Computed values

BiCuCa (P6₃mc) was studied in r2SCAN, where its formation energy equals -0.57 eV/atom.

Within G₀W₀@r²SCAN, Sn₂Li₂Te₃ (R3̄m) (start: r²SCAN) is found to have a least direct gap by G0W0 from r2SCAN of 1.18 eV and an excess of the least direct gap over the band gap by G0W0 from r2SCAN of 0.00 eV.

Within r²SCAN+rVV10, Na₄Si₃B₃O₁₂Cl (P4̄3n) is found to have a static dielectric constant of 5.6.

When Li2CN2 (I4/mmm) is measured, the volume is 11.78 Å³/atom (diffraction). Within r2SCAN, Li₂CN₂ (lithium cyanamide) (R3̄m) is found to have a volume of 10.6 Å³/atom.